DFT results

optB86b-vdW gives perovskite YTiO3 (Pnma) a lattice parameter along the a axis of 5.673 Å, a length of lattice vector b of 7.603 Å and a cell parameter along the c axis of 5.294 Å. In the lab, it shows a = 5.692, b = 7.623, c = 5.343 Å (290 K, X-ray diffraction, on the paper's own axes).